Calculated properties

AuAlSiO4 (I-4); RPA@r²SCAN (remark: doubtful: it includes the strain energy of another functional's geometry); formation energy per atom -2.3 eV/atom
rhombohedral Pb6ZnSTe6 (No. 160); GFN1-xTB (tight binding); atomic volume 28 Å3/atom
Pt6GaSn (Fm-3m), at 3 GPa; DFT (r2SCAN); lattice parameter a 7.912 angstrom; ρ 18.23 g/cm³; ⟨dNN⟩ 2.797 angstrom; shortest Pt–X distance (X in the first shell) 2.797 angstrom; maximum first-shell Pt–neighbour separation r_max 2.797 angstrom; volume change -1.244 %
rhombohedral Ir3Te4 (No. 166), under biaxial strain of +1.6% in the (11-20) plane; v2-sregTM; N(E) within ~0.2 eV of EF 0.915 states/eV per atom
P (R-3m), +1.2% uniaxial strain along [0001]; vdW-DF-cx; calculated minimum direct band gap 3.183 eV [experiment: unstrained P (orthorhombic black phosphorus (A17), Cmce): band gap 0.35 eV]
rhombohedral YSc3O6 (No. 148); MACE-MPA-0 (machine-learned potential); atomic volume 14 Å3/atom
hexagonal Zr5CdPb3 (No. 193), under biaxial strain of -0.5% in the (0001) plane; DFT (PBEsol); atomic volume 22 Å3/atom
cubic HfCu4Cd (No. 216); DFT (PBEsol); Voigt-Reuss-Hill Poisson ratio ν_VRH 0.288; longitudinal sound velocity vl (polycrystalline) 4.812 km s⁻¹; S-wave velocity of the polycrystalline material 2.625 km s⁻¹; Debye temperature (elastic) 362.7 K
CdZnTe2 (Pna21); PET-MAD-S 1.6 (machine-learned potential); formation energy per atom -0.6 eV/atom
Mo2Ir3Co3 (P-6m2); mTASK (remark: doubtful); N(E) within ~0.2 eV of EF 0.522 states/eV per atom; spin polarization near the Fermi level -30.74 %; maximum atom-resolved spin moment 1.812 μB
monoclinic FeCoPdNi (No. 10), under biaxial strain of +0.5% in the (001) plane; CHGNet 0.3.0 (machine-learned potential); elastic strain energy 0.453 meV/atom; mean biaxial stress (tension positive) 1.190 GPa
tetragonal PuSe2 (No. 129), under biaxial strain of +1.5% in the (001) plane; hybrid DFT (HSE06); magnetic moment per atom 1.6 μ_B/atom
Ti4MnSe8 (R-3m); rev-vdW-DF2; N(E) within ~0.4 eV of EF 0.552 states/eV per atom; spin polarization near the Fermi level 2.75 %; maximum atom-resolved spin moment 3.944 μB
monoclinic Zn2HgN6F6 (No. 12); DD-RSH-CAM; calculated minimum direct band gap 9.343 eV
orthorhombic HfZr2TiO8 (No. 21); DFT (PBEsol); lattice parameter a 5.557 angstrom; cell parameter along the b axis 10.39 angstrom; lattice constant c 5.563 angstrom; ρ 5.552 g/cm³; ⟨dNN⟩ 2.005 angstrom; shortest O–X distance (X in the first shell) 1.959 angstrom
MnPd7 (I4/mmm); MACE-MPA-0 (machine-learned potential); G_VRH 52.61 GPa; VRH Young's modulus 140.6 GPa; maximum phonon frequency at Γ (simulation cell) 210.3 cm^-1; Voigt-Reuss-Hill Poisson ratio ν_VRH 0.337; longitudinal sound velocity vl (polycrystalline) 4.460 km s⁻¹; S-wave velocity of the polycrystalline material 2.213 km s⁻¹